We ran DFT-LDA on Mn2Ir4HgGe [R-3m] (+1.5% biaxial strain in the (0001) plane) and found that its near-Fermi-level density of states (DOS, window half-width ≈ 0.2 eV) is 0.641 states/eV per atom, its near-EF spin polarization is 85.73 % and its maximum site-projected spin moment is 3.345 Bohr magnetons.
We ran DFT (PBE) on Ge3SSe2 [#164] and found that its K0 is 60 GPa.
We ran DFT (PBE) on Cd3Mn2Te5 [#166] (spins ferromagnetic) and found that its near-Fermi-level density of states (DOS, window half-width ≈ 0.4 eV) is 0.331 states/eV per atom, its near-EF spin polarization is 22.49 % and its maximum site-projected spin moment is 4.464 Bohr magnetons.
We ran MACE-MPA-0 (machine-learned potential) on KCeCo2O6 [P4/mmm] (remark: without LO-TO splitting) and found that its ω_max(Γ) is 544 1/cm.
When CsAgF2 [#123] is calculated with HSE06@PBE, the calculated smallest valence-to-conduction band gap at the same k-point is 3.852 eV.
We ran GFN1-xTB (tight binding) on cubic indium monoarsenide [#216] (+1.5% biaxial strain in the (110) plane) and found that its frequency of the lowest Γ-point optical mode (negative values denote imaginary frequencies) is 220.5 1/cm.
We ran DFT (PBEsol) on In2GaAlSbAs3 [#25] and found that its unit-cell edge length a is 4.239 angstrom, its b is 8.454 angstrom, its length of lattice vector c is 5.974 angstrom, its density is 5.220 g cm⁻³, its nearest-neighbor distance averaged over all atoms is 2.542 angstrom and its smallest first-neighbour distance of antimony is 2.612 angstrom.
When unstrained ZnS (P63mc) is measured, the volume is 19.81 Å³/atom (diffraction). We ran PET-OMAD-S (machine-learned potential) on wurtzite zinc monosulfide (+1.6% uniaxial strain along [11-20]) and found that its volume per atom is 19 Å³ per atom.
Experimentally, ZrSi2 (Cmcm) has a volume of 16.71 Å³/atom (diffraction). We ran PET-OMAD-S (machine-learned potential) on ZrSi2 (zirconium disilicide) [#139] and found that its volume per atom is 16 Å³ per atom.
When Hf5CB4 [R-3m] is calculated with MACE-MPA-0 (machine-learned potential), the formation enthalpy is -0.5 eV/atom.
We ran PBE+D3(BJ) on HgZnS2 [R3m] and found that its volume per atom is 22 Å³ per atom.
We ran PET-OMAD-S (machine-learned potential) on YGa3Al2N6 [Cm] and found that its Hill shear modulus is 69.08 GPa and its VRH Young's modulus is 182.1 GPa.